Calculated properties

formula	symmetry	case	functional	remark	heat of formation [eV/atom]	observed
WMo₂	#69	-	PET-MAD-S 1.6 (machine-learned potential)	-	0.00	-
HfPt₂SSe₅	#8	-	LDA	doubtful: it includes the strain energy of another functional's geometry	-0.71	-
PbCdSe₂	#166	-	RPBE	doubtful: it includes the strain energy of another functional's geometry	-0.43	-
Zr3GeO8	I-42m	-	PBEsol	doubtful: it includes the strain energy of another functional's geometry	-3.09	-
Co₄CuSi₇	#215	-	PBE	-	-0.35	-
CsPbBrCl2	P4/mmm	-	PBE	-	-1.51	-
Hf2SeS3	P-3m1	-	PBEsol	doubtful: it includes the strain energy of another functional's geometry	-1.53	-
CoGa₃	#136	-	MACE-MPA-0 (machine-learned potential)	-	-0.28	formation enthalpy = -118 kJ/mol (give or take 0.023, by high-temperature direct synthesis calorimetry)
PbCdSSe	R3m	-	r2SCAN	-	-0.62	-
Mg2Cd2HgTe3Se2	C2	-	PBEsol	-	-0.58	-
CsCl-type IrGa	#221	-	r2SCAN	doubtful: it includes the strain energy of another functional's geometry	-0.44	formation enthalpy = -86.6 kJ/mol (298 K, direct synthesis calorimetry)
SnPtS₄	-	freestanding sheet	LDA	doubtful: it includes the strain energy of another functional's geometry	-0.49	-